First-principles data

| Compound | Symmetry | System | Functional | Remark | Result | expt. |
|---|---|---|---|---|---|---|
| ScVIr6B | #216 | - | MACE-MPA-0 (machine-learned potential) | - | formation energy -0.56 eV per atom | - |
| 2H-WSe2 | #194 | - | DFT-LDA | - | lowest optical phonon at the zone centre (negative if imaginary) 24.87 cm⁻¹ | - |
| Au2In6Sn | #164 | P-3m1 ordering, 33% unlike pairs | DFT (r2SCAN) | doubtful | density of states within about 0.4 eV of the Fermi level 0.316 states/eV per atom | - |
| CdAl2SnO6 | #164 | ε_biax = -0.75% in the (0001) plane | rev-vdW-DF2 | without LO-TO splitting | highest zone-center phonon frequency 858 cm⁻¹ | - |
| NbReB4 | P-6m2 | - | SevenNet-l3i5 (machine-learned potential) | - | lowest optical phonon at the zone centre (negative if imaginary) -185.5 cm⁻¹ | - |
| MgZn3O4 | P3m1 | +1.6% biaxial strain in the (0001) plane | PBEsol+D3 | - | hole mass (harmonic mean over directions) 0.648 m_e; energy relative to the unstrained cell 3.206 meV/atom; mean in-plane stress, positive in tension 2.558 GPa | - |
| Ca2ZrRuO6 | C2/m | - | WC | - | density of states within about 0.2 eV of the Fermi level 0.301 states/eV per atom; spin polarisation near the Fermi level -99.55 %; largest spin moment on one atom 1.353 μB | - |
| Sn2C3Si3 | Cm | +1.5% uniaxial strain along [001] | DFT-LDA | - | density of states within about 0.2 eV of the Fermi level 0.156 states/eV per atom; energy relative to the unstrained cell 2.343 meV/atom; uniaxial stress, positive in tension 2.870 GPa | - |
| cubic fluorite SnO2 | - | - | DFT-LDA | doubtful | density of states within about 0.2 eV of the Fermi level 0.010 states/eV per atom | - |
| La3Co2 | #148 | - | SCAN | - | density of states within about 0.4 eV of the Fermi level 0.993 states/eV per atom | - |
| anatase (TiO2) | - | ε_biax = -1% in the (001) plane | PBEsol+D3(BJ) | - | volume 11.1 Å³ per atom | unstrained TiO2 (I41/amd): volume = 11.36 Å³/atom (diffraction) |
| WMoTe4 | - | freestanding sheet | DFT (r2SCAN) | - | density of states within about 0.2 eV of the Fermi level 0.159 states/eV per atom | - |